Simulation summary

Calculations on As2BaPt2 [No. 139] with LDA yield a DOS near E_F (about ±0.2 eV) of 0.527 states/eV per atom.
With PBEsol, we obtain for BiBrCaO2 [No. 11] a mean atomic volume of 19.3 Å³ per atom.
With HSE06, we obtain for Sn-site Ga in kesterite BeCu2Se4Sn (1 in 4) (remark: doubtful: it includes the strain energy of another functional's geometry) a ΔE_sub of -0.12 eV.
With r²SCAN+SOC, we obtain for a (1 0 0) slab of Rh5Ta4 [No. 139] (16.8 Å film) a DOS near E_F (about ±0.2 eV) of 0.763 states/eV per atom.
With r²SCAN-L, we obtain for 2H-NbS2 a DOS near E_F (about ±0.4 eV) of 0.716 states/eV per atom.
Calculations on Ca3Ag2 [P4/mbm] with HSE12s+SOC yield a DOS near E_F (about ±0.2 eV) of 0.670 states/eV per atom.
Calculations on Lu substituting for La in NaLaFeWO6 [P21] (1 in 4) with PBEsol yield a ΔE_sub of 0.58 eV.
With B1WC, we obtain for Sb substituting for In in CuAu-ordered CuInS2 [P-4m2] (25% Sb) a theoretical largest gap near E_F of 0.622 eV and a theoretical occupied-unoccupied gap of 0.622 eV. In the lab, undoped CuInS2 (chalcopyrite, I-42d) shows a band gap of 1.55 eV (direct).
Calculations on Te-site Sb (next to 2 Cd and 2 Mg) in ordered Mg0.75Cd0.25Te [No. 115] (1 in 16) with r²SCAN+D3(BJ) (remark: doubtful) yield a theoretical largest gap near E_F of 2.099 eV. As measured, Mg0.75Cd0.25Te (alloy, F-43m) has a band gap of 2.8 eV (film).
Calculations on a neutral Se vacancy (site 4 of 4) in Hf2S2Se4Ta [No. 156] (36-atom cell) with r²SCAN+rVV10+SOC yield a DOS near E_F (about ±0.4 eV) of 0.202 states/eV per atom.
Calculations on the (100) surface of Au5Zn2 [C2/c] (12.7 Å film) with PBEsol yield a surface formation energy of 1.36 J m⁻².
Calculations on the (0001) surface of Ti2W3 [R-3m] (4.6 Å film) with PBEsol yield a DOS near E_F (about ±0.2 eV) of 0.773 states/eV per atom.